First-principles data

- intermetallic CoFeNi$_{2}$ (P4mm), -2% uniaxial strain along [001]: DFT-PBE volume per atom 11.0 Å^3/atom
- BaCoOSe (Cmcm), -1.2% biaxial strain in the (001) plane: DFT-PBEsol cell parameter a 3.991 angstrom, b 12.65 angstrom, unit cell dimension c 6.121 angstrom, ρ 6.260 g/cm^3, average nearest-neighbour interatomic distance 2.255 angstrom, shortest Se–X distance (X in the first shell) 2.371 angstrom
- K2Na3Br5 (I4/mmm): DFT-PBE electron effective mass m* 0.35 m_e
- TiSn$_{3}$S$_{8}$ (titanium tin sulfide) (R-3m): PET-OMat-S (machine-learned potential) volume per atom 23.4 Å^3/atom
- alpha-quartz SiO2 (P3221): PW91 formation enthalpy -2.74 eV per atom; vs experiment: formation enthalpy -911 kJ/mol, or -3.15 eV/atom (α quartz, 298.15 K)
- ScAlO$_{3}$ (scandium aluminum oxide) (R3), R3 order with 50% unlike pairs: SevenNet-0 (machine-learned potential) volume per atom 10.3 Å^3/atom; vs experiment: ScAlO3 (Pnma): volume 9.30 Å³/atom (293 K, diffraction)
- intermetallic Ag$_{3}$Al$_{5}$ (P4/mmm), +2% biaxial strain in the (001) plane: DFT-PBEsol electronic density of states near the Fermi level (within about 0.2 eV) 0.345 states/eV per atom, E(ε) − E(0) 6.910 meV per atom, mean biaxial stress (tension positive) 3.212 GPa
- ordered Ge$_{0.875}$Sn$_{0.125}$ (Pmn2$_{1}$): DFT-PBEsol Debye temperature from elastic wave velocities 309.7 K
- ordered Si$_{0.5}$Sn$_{0.5}$ (Pmm2): rSCAN (remark: doubtful: it includes the strain energy of another functional's geometry) formation enthalpy 0.15 eV per atom
- Ta2Nb2CN3 (P3m1): MACE-MPA-0 (machine-learned potential) formation enthalpy -0.92 eV per atom
- AlTaO$_{4}$ (aluminum tantalum oxide) (Cmc2$_{1}$): DFT-r2SCAN (remark: doubtful) electron effective mass m* 2.09 m_e
- Ta$_{4}$C$_{5}$ (tantalum carbide) (I4/m): PW91 (remark: doubtful: it includes the strain energy of another functional's geometry) formation enthalpy -0.21 eV per atom
- VSnS$_{4}$ (vanadium tin sulfide) (P3m1), -2.25% biaxial strain in the (0001) plane: PBE+D3(BJ) volume per atom 19.2 Å^3/atom
- TlTi5Se8 (C2/m), at 2 GPa: DFT-PBE maximum first-shell bond length around thallium 3.536 angstrom, relative volume variation -3.513 %
- BaCd2PSb (P3m1): DFT-PBEsol electronic density of states near the Fermi level (within about 0.2 eV) 0.038 states/eV per atom
- ZnSeO3 (Pbca), +0.75% uniaxial strain along [100]: DFT-PBEsol cell parameter a 6.241 angstrom, b 11.93 angstrom, unit cell dimension c 7.251 angstrom, ρ 4.732 g/cm^3, average nearest-neighbour interatomic distance 1.778 angstrom, shortest Se–X distance (X in the first shell) 1.713 angstrom; vs experiment: ZnSeO3 (Pbca): a = 6.225, b = 11.976, c = 7.188 Å (diffraction, on the paper's own axes); unstrained ZnSeO3 (α): density 3.94 g/cm³
- CsCl-type FeRh, -3% biaxial strain in the (001) plane: DFT-PBE electronic density of states near the Fermi level (within about 0.2 eV) 0.993 states/eV per atom, Fermi-surface average of v$_{F}$ 3.081 10⁵ m/s, spin polarisation of the electronic states near the Fermi level -73.26 %, largest local spin magnetic moment μ$_{spin}$ 3.094 μB; vs experiment: unstrained FeRh (CsCl type, Pm-3m): ordered moment 3.17 μB (for Fe, ferromagnetic state above 320 K, near-equiatomic)
- Rb4HgP2 (R-3m), on the lattice of K4HgP2: DFT-PBEsol wavenumber of the lowest-lying optical phonon at the Brillouin zone centre (negative if imaginary) 39.93 cm-1
- KGaF$_{4}$ (potassium gallium fluoride) (I-4m2): DFT (LDA) calculated smallest direct gap 5.259 eV
- W$_{2}$MoReSe$_{8}$ (tungsten molybdenum rhenium selenide) (P3m1): PBE+D3(BJ) electronic density of states near the Fermi level (within about 0.4 eV) 0.253 states/eV per atom, spin polarisation of the electronic states near the Fermi level 10.58 %, largest local spin magnetic moment μ$_{spin}$ 0.236 μB
- TaSe$_{2}$ (tantalum selenide) (R-3m), on the lattice of TaS2: vdW-DF2 wavenumber of the lowest-lying optical phonon at the Brillouin zone centre (negative if imaginary) 132.8 cm-1
- Ga$_{5}$AlSb$_{6}$ (gallium aluminum antimonide) (P3m1): DFT-PBEsol volume per atom 28.7 Å^3/atom
- tetragonal BaTiO$_{3}$ (P4mm), -2% biaxial strain in the (110) plane: MACE-MPA-0+D3(BJ) (machine-learned potential) E(ε) − E(0) 9.726 meV per atom, mean biaxial stress (tension positive) -6.235 GPa
- rock-salt MgS (Fm-3m), +3% biaxial strain in the (001) plane: GW (G0W0@PBE) calculated smallest direct gap 4.627 eV